{"compound": "SnGeN2", "space_group": "Ima2, No. 46", "system": "-0.75% isotropic strain within the (001) plane", "method": "PBE0@PBE", "computed band gap [eV]": 1.8}
{"compound": "Sb4SeTe5", "space_group": "R-3m, No. 166", "system": "-0.75% isotropic strain within the (001) plane", "method": "PBE+D3(BJ)", "computed band gap [eV]": 0.0}
{"compound": "lead titanate", "space_group": "Amm2, No. 38", "method": "GW (G0W0 from PBE)", "computed band gap [eV]": 3.9}
{"compound": "InBP2", "space_group": "R3m, No. 160", "method": "PBE+D3", "computed band gap [eV]": 0.0}
{"compound": "yttrium cobaltite", "space_group": "Pnma, No. 62", "method": "HSE03", "computed band gap [eV]": 2.9}
{"compound": "lanthanum niobate", "space_group": "P2/c, No. 13", "lab value": "LaNbO4 (monoclinic fergusonite, C2/c): band gap 4.35 eV (powder, UV-vis diffuse reflectance)", "method": "r2SCAN meta-GGA", "computed band gap [eV]": 3.9}
{"compound": "WTiAl10", "space_group": "P312, No. 149", "method": "MS2", "computed band gap [eV]": 0.0}
{"compound": "ZrSe2", "space_group": "P42/nmc", "lab value": "ZrSe2 (P-3m1): band gap 1.18 eV", "method": "vdW-DF-cx", "computed band gap [eV]": 0.5}
{"compound": "NbReS2Se2", "space_group": "P-6m2", "system": "-1% uniaxial strain along [1-100]", "method": "DFT-LDA", "computed band gap [eV]": 0.0}
{"compound": "PdNi2", "space_group": "I4/mmm, No. 139", "method": "r2SCAN meta-GGA", "computed band gap [eV]": 0.0}
{"compound": "Zn5SSe4", "space_group": "R3m, No. 160", "system": "-0.5% isotropic strain within the (0001) plane", "lab value": "ZnS0.2Se0.8 (P63mc): band gap 2.84 eV (nanostructure, UV-vis absorption edge)", "method": "GGA-PBEsol", "computed band gap [eV]": 1.3}
{"compound": "willemite-II silicon nitride", "system": "ε_[111] = +1.5%, uniaxial", "lab value": "unstrained Si3N4 (amorphous): band gap 5.0 eV (stoichiometric)", "method": "HSE06@PBE", "computed band gap [eV]": 5.5}